Simulation summary

| compound | space group | case | theory | remark | result | measured |
|---|---|---|---|---|---|---|
| marcasite-type ruthenium diphosphide | - | - | rev-vdW-DF2 | - | ΔEf -0.6 eV atom⁻¹ | - |
| 2H-SnS2 | P-3m1 | - | r2SCAN+D3 | - | average volume per atom 23 Å³ per atom | - |
| CaTi2O4-type magnesium chromite | - | - | rVV10 | - | spin moment at the Cr site 2.25 μ_B | MgCr2O4 (I41/amd): ordered moment 1.94 μB (for Cr, neutron diffraction) |
| MnP-type NiSi | Pnma | - | PBE+D3 | - | ΔEf -0.6 eV atom⁻¹ | formation enthalpy -20.6 kcal/mol (298 K) |
| Sr2ZnSn2OS6 | P-421m | on the r2SCAN structure | G₀W₀@PBE | - | theoretical smallest direct gap 3.51 eV | band gap 3.52 eV (tetragonal) |
| rock-salt HfN | Fm-3m | - | BLYP | - | vL 5.71 km/s; shear-wave speed 3.23 km/s; Debye temperature 462 K | Debye temperature 291 K (NaCl type, 298 K, diffraction, X-ray Debye-Waller factors) |
| cubic RuSe2 (ruthenium diselenide) | Pa-3, no. 205 | - | AM05 | - | ΔEf -0.5 eV atom⁻¹ | formation enthalpy -162.1 kJ/mol (298.15 K, static decomposition pressures) |
| orthorhombic SbF3 (Swarts reagent) | Ama2, no. 40 | - | HSE06+D3 | - | unit-cell parameter a 7.147 angstrom; b 7.375 angstrom; length of lattice vector c 4.925 angstrom | a = 7.26, b = 7.46, c = 4.95 Å (diffraction, on the paper's own axes) |
| perovskite gadolinium manganite | - | - | DFT-LDA | - | vL 5.32 km/s; shear-wave speed 3.03 km/s; Debye temperature 455 K | Debye temperature 474 K (calorimetric, approximate, from low-temperature specific heat) |
| orthorhombic ZrSnS3 | Pnma, no. 62 | - | DFT (PBEsol) | without LO-TO splitting | highest optical phonon frequency at Γ 331 1/cm | highest zone-centre phonon 331.5 cm⁻¹ (single crystal, 5 K, Raman) |
| orthorhombic Ga2Sn2S5 | Pna21, no. 33 | - | vdW-DF-cx | - | average volume per atom 23 Å³ per atom | volume 23.33 Å³/atom (diffraction) |
| L10 TiRh | - | - | optB86b-vdW | - | unit-cell parameter a 2.940 angstrom; length of lattice vector c 3.393 angstrom | a = 2.951, c = 3.354 Å (diffraction) |
| orthorhombic BaHgS2 | Pmc21, no. 26 | - | LAK | - | average volume per atom 30 Å³ per atom | volume 27.86 Å³/atom (296 K, diffraction) |
| tetragonal LaNiO2 | P4/mmm, no. 123 | - | PBE+U | - | spin moment at the Ni site 0.95 μ_B | - |
| orthorhombic PbVO2(SeO3)F | Pbca, no. 61 | - | HSEsol | - | theoretical smallest direct gap 4.11 eV | - |
| sphalerite (zinc monosulfide) | - | - | r2SCAN meta-GGA | of the electrons alone, at long wavelengths | refr. index 2.31 | refractive index 2.35 (cubic, at 633 nm, bulk, mean index) |
| chalcopyrite-type zinc silicon diphosphide | - | - | B3LYP | - | static relative permittivity 11 | static permittivity 11.2 |
| Li2CdGeS4 | Pmn21 | - | MS2 | - | ΔEf -0.9 eV atom⁻¹ | - |
| Aurivillius-phase strontium bismuth niobium oxide | Cmc21, no. 36 | - | revPBE | - | average volume per atom 15 Å³ per atom | volume 13.53 Å³/atom (diffraction) |
| orthorhombic K2PdSe10 | Pbam, no. 55 | - | DFT (PBE) | - | unit-cell parameter a 8.610 angstrom; b 16.847 angstrom; length of lattice vector c 11.439 angstrom | - |
| monoclinic In4(P2S6)3 | P21/c, no. 14 | - | vdW-DF3-opt2 | - | average volume per atom 22 Å³ per atom | volume 22.39 Å³/atom (diffraction) |
| ThOTe | P4/nmm | on the r2SCAN structure | DD-r2SCANH with spin-orbit coupling | it relaxed far from the starting structure | theoretical smallest direct gap 1.37 eV | optical gap 1.45 eV (at an unstated temperature, by optical absorption, on a single crystal) |
| orthorhombic Bi2I4O13 | P212121, no. 19 | - | rVV10 | - | average volume per atom 16 Å³ per atom | volume 15.62 Å³/atom (163 K, diffraction) |
| triclinic KSbSe2 | P-1, no. 2 | - | HSE06+D3 | - | theoretical smallest direct gap 2.05 eV | - |